Na<sub>2</sub>KH<sub>3</sub>Cl<sub>6</sub> [C2/m, #12] was studied in HSE, where its volume per atom equals 25.9 Å³ per atom. A neutral Sn vacancy (site 3 of 3) in Sn3Ge13 [Cm] (48-atom cell) was studied in r²SCAN (remark: doubtful: a label or description may not fit the structure that was computed), where its average outward displacement of the defect's nearest neighbors equals -0.699 angstrom. Within PBEsol+DMFT, Sn<sub>3</sub>RuFe<sub>2</sub> [Imma, #74] is found to have a largest persistent d-electron local moment in the paramagnet of 2.202 Bohr magnetons and a maximum instantaneous local moment of a d shell of 2.498 Bohr magnetons. A (100)-cut slab of InNi<sub>2</sub>Sc<sub>2</sub> (thickness t ≈ 7 Å (ordered-cell indices), Pd substitution at the outermost Ni sites) was studied in GGA-PBEsol, where its average nearest-neighbor distance equals 2.610 angstrom, its out-of-plane distance between the outermost atoms equals 5.654 angstrom and its nearest-neighbour distance from a substitution site to the rest of the slab equals 2.638 angstrom. A neutral vacancy on the oxygen sublattice (V<sub>O</sub>) (4-fold site) in WYO<sub>4</sub> [Cmmm, #65] (cell size N<sub>atoms</sub> = 24) was studied in GGA-PBEsol (remark: doubtful: the cell isn't fully relaxed), where its electronic DOS in a window of about ±0.4 eV centered on the Fermi energy equals 0.204 states/eV per atom. Cu3InP2O8 [C2/m] was studied in GAM (remark: doubtful: it includes the strain energy of another functional's geometry), where its formation energy from the elements equals -1.37 eV per atom. Within r²SCAN, W substituting for Mo in Mo2GaC MAX phase [P63/mmc] (1 in 16) is found to have a cell parameter a of 3.059 angstrom, a lattice parameter c of 13.07 angstrom, an average nearest-neighbor distance at the 3-coordinate dopant site of 2.100 angstrom and a lattice volume change on a per-atom basis of 0.009 %. Within GGA-PBEsol, a (110)-oriented CuCo<sub>4</sub>Ti<sub>5</sub> surface [P4/mmm, #123] (slab thickness = 6.2 Å) is found to have a magnetic moment of 0.01 μB per atom. Within HSE, a hafnium atom occupying a titanium lattice site (Hf<sub>Ti</sub>) in W<sub>7</sub>Ti [Im-3m, #229] (1 in every 4 substituted) is found to have an electronic DOS in a window of about ±0.4 eV centered on the Fermi energy of 0.357 states/eV per atom. ZrSiC<sub>2</sub> [Cm, #8] was studied in HSE, where its computed energy gap equals 0.54 eV. The (100) surface of Rb2AsOF5 [I4mm] (5.9 Å film) was studied in PBEsol+D3(BJ) (remark: doubtful: it includes the strain energy of another functional's geometry), where its γ<sub>surf</sub> equals 0.30 J/m2. luberoite (Pt<sub>5</sub>Se<sub>4</sub>) was studied in r²SCAN, where its cell parameter a equals 6.611 angstrom, its unit-cell parameter b equals 4.656 angstrom, its lattice parameter c equals 11.21 angstrom, its crystal density equals 12.69 g/cm3, its average nearest-neighbor distance equals 2.448 angstrom and its angle β between the conventional lattice vectors a and c equals 101.6 °. Measurements on it find a = 6.577, b = 4.61, c = 11.122 Å (X-ray diffraction, on the paper's own axes) and a density of 12.79 g/cm³ (luberoite, measured specific gravity, synthetic). Within HSE, a (110)-oriented PdPtZrSc surface [F-43m, #216] (slab thickness = 7.0 Å) is found to have a computed energy gap of 0.00 eV. Within r²SCAN, the (100) surface of BeHgS2 [Pmn21] (5.5 Å film) is found to have a γ<sub>surf</sub> of 0.35 J/m2. a (110)-oriented PtCo<sub>2</sub> surface [I4/mmm, #139] (slab thickness = 9.3 Å) was studied in PBEsol+DMFT, where its largest persistent d-electron local moment in the paramagnet equals 1.395 Bohr magnetons, its maximum instantaneous local moment of a d shell equals 1.827 Bohr magnetons and its m*/m<sub>band</sub> equals 3.021. Within r²SCAN, Ga substituting for In (site 2 of 2) in InAl2As3 [P1] (1 in 4) is found to have a computed widest gap in the density of states around E<sub>F</sub> of 1.469 eV and a computed HOMO-LUMO energy gap ΔE<sub>HL</sub> of 1.469 eV. In<sub>4</sub>Cd<sub>3</sub>ZnLa<sub>4</sub>Mg<sub>4</sub> [P-43m, #215] was studied in r²SCAN, where its volume per atom equals 25.7 Å³ per atom. In2B2PAs3 [Cm] was studied in SCAN+rVV10 (remark: doubtful: it includes the strain energy of another functional's geometry), where its formation energy from the elements equals 0.12 eV per atom. TaPtSe3Te [Cm] was studied in optB88-vdW, where its electronic DOS in a window of about ±0.4 eV centered on the Fermi energy equals 0.479 states/eV per atom. Within r²SCAN, a neutral Mo-on-Cu antisite (next to 9 Al and 3 Mo) in NbMoCu2Al8 [P312] (36-atom cell, from the pure elements) is found to have a defect formation energy of -1.27 eV. Within HSE, a (100)-oriented VY<sub>2</sub>AsO<sub>8</sub> surface [I-4m2, #119] (slab thickness = 7.1 Å) is found to have a computed direct band gap of 5.254 eV. Ga<sub>3</sub>Cu<sub>11</sub> [Pm, #6] was studied in r²SCAN, where its electronic DOS in a window of about ±0.4 eV centered on the Fermi energy equals 0.285 states/eV per atom. Within PBEsol+D3(BJ), the (100) surface of Mg5Sb [Cmmm] (4.4 Å film) is found to have an electronic DOS in a window of about ±0.2 eV centered on the Fermi energy of 0.550 states/eV per atom. Within GGA-PBEsol, CuCo<sub>3</sub>Mo<sub>4</sub>Nb<sub>4</sub>Ti<sub>4</sub> [P-43m, #215] is found to have a volume per atom of 14.7 Å³ per atom.